Computed values

Within HISS, AlCuAgIr (space group No. 216) (same cell size and shape as IrPdCuAl) is found to have a lowest optical phonon at the zone centre (negative if imaginary) of 157.0 cm⁻¹.
In₃Zn₃Co₃Zr₂Hf (space group No. 44) was studied in vdW-DF-cx, where its volume equals 15.9 Å³/atom.
Within PBEsol, Au₃Pd (space group No. 44) is found to have a formation energy of -0.06 eV/atom. In the lab, Au3Pd (alloy, Fm-3m) shows a formation enthalpy of -0.082 eV/atom (298 K, direct reaction calorimetry).
Ga₄P₃Sb (space group No. 121) was studied in PBEsol (remark: doubtful), where its mean electronic relative permittivity equals 12.56 and its long-wavelength refractive index (mean over directions) equals 3.544.
As₂SSe₂ (space group No. 166) ((0001) biaxial strain, ε = -1.5%) was studied in LDA, where its lowest optical phonon at the zone centre (negative if imaginary) equals 67.02 cm⁻¹.
Within rVV10, W₃Se₄Te₂ (space group No. 164) is found to have a formation energy of -0.06 eV/atom.
MgCu₂GeS₂Te₂ (space group No. 42) was studied in HISS (remark: doubtful), where its hole mass (harmonic mean over directions) equals 0.436 m_e.
HfTiGeSi3 (space group C2) was studied in r2SCAN+D3(BJ), where its volume equals 15.2 Å³/atom.
Sn₂Pt (space group No. 140) was studied in PBEsol, where its density of states within about 0.2 eV of the Fermi level equals 0.475 states/eV per atom, its Drude plasma energy (mean over directions) equals 5.139 eV, its Drude plasma energy (in the basal plane) equals 5.388 eV, its Drude plasma energy (along c) equals 4.601 eV, its resistivity times mean free path, ρλ (mean over directions) equals 13.18 10⁻¹⁶ Ω m² and its resistivity times mean free path, ρλ (in the basal plane) equals 11.84 10⁻¹⁶ Ω m².
CdCu₂SiSe₃Te (space group No. 8) was studied in HSE06, where its lattice constant a equals 8.317 Å, its lattice constant b equals 8.247 Å, its lattice constant c equals 6.927 Å, its density equals 5.456 g/cm³, its mean distance to the nearest neighbour equals 2.410 Å and its β of the conventional cell equals 125.9 °.
Pb₂CsFrF₆ (space group No. 225) ((111) biaxial strain, ε = -2.4%) was studied in PET-MAD-S 1.6 (machine-learned potential), where its lowest optical phonon at the zone centre (negative if imaginary) equals -61.25 cm⁻¹.
Within HSE06, AlPt₂Sc₃ (space group No. 71) ((001) biaxial strain, ε = -3%) is found to have a density of states within about 0.2 eV of the Fermi level of 0.436 states/eV per atom, an energy relative to the unstrained cell of 20.08 meV/atom and a mean in-plane stress, positive in tension of -5.926 GPa.
Ti4CSb2P (space group P-3m1) was studied in PBEsol, where its density of states within about 0.2 eV of the Fermi level equals 0.646 states/eV per atom, its shear modulus (Hill average) equals 48.03 GPa, its Young's modulus (Hill average) equals 129.1 GPa, its elastic constant C11 equals 169.9 GPa, its elastic constant C12 equals 135.7 GPa and its elastic constant C13 equals 102.8 GPa.
Within PET-OMat-S (machine-learned potential), Mn2GaC MAX phase (space group P63/mmc) (remark: without LO-TO splitting) is found to have a highest zone-center phonon of 621 cm-1.
Al₃Rh₂Ir (space group No. 123) was studied in TPSS, where its formation energy equals -1.05 eV/atom.
Within PBEsol, SnGe₂ (space group No. 141) is found to have a volume of 26.7 Å³/atom.